Formula; Symmetry; Method; V/N [Å^3/atom]; lab value
Ba2ZnP2; Ibam; DFT-PBE; 29; -
CsCl-type CeTe; -; DFT-PBE; 29; CeTe (Fm-3m): volume = 31.95 Å³/atom (diffraction)
Na4Ba3S5; R-3m; r2SCAN+rVV10; 28; -
Be₁₁C₄N₂; Amm2, #38; r2SCAN+rVV10; 7; -
InOCl; C2/m, #12; HSEsol; 19; -
MnHf3CN3; Pm-3m; DFT-r2SCAN; 12; -
Au₃K₄F₁₃; C2/m, #12; DFT-r2SCAN; 19; -
TaCsSe₃; Pnma, #62; r2SCAN+rVV10; 30; -
Cr₂InO₄; Fd3̄m, #227; DFT-r2SCAN; 12; -
FeCdO₃; R3̄, #148; DFT-HSE06; 11; -
NiNa₂O₂; I4/mmm, #139; r2SCAN+rVV10; 14; NiNa2O2 (Cmc21): volume = 11.84 Å³/atom (diffraction)
Ni₅Y; P6/mmm, #191; DFT-PBE; 14; volume = 13.65 Å³/atom (diffraction)
EuMg(CO3)2; Pmc21; DFT-r2SCAN; 11; -
Au₃AgRb₄; Im3̄m, #229; DFT-r2SCAN; 35; -
OsO₂; P2₁/c, #14; DFT-r2SCAN; 11; OsO2 (P42/mnm): volume = 10.75 Å³/atom (diffraction)
GaFeMnS₄; I4̄, #82; DFT-HSE06; 22; -
Tl4TeO5; P-1; r2SCAN+rVV10; 18; -
NiLi₂H₄; I4/mmm, #139; DFT-r2SCAN; 8; -
ThCe₂O₅; R3̄m, #166; DFT-r2SCAN; 15; -
Sn₃Pt₅Sr₄; Amm2, #38; DFT-r2SCAN; 22; -
Sn₂Mn₄La; P4₂/mnm, #136; DFT-r2SCAN; 21; -
Ta₃C₂N; R3m, #160; DFT-r2SCAN; 11; -
SiPS₂; P2/m, #10; r2SCAN+rVV10; 23; -
CoCl2; Fd-3m; r2SCAN+rVV10; 20; CoCl2 (R-3m): volume = 21.09 Å³/atom (diffraction)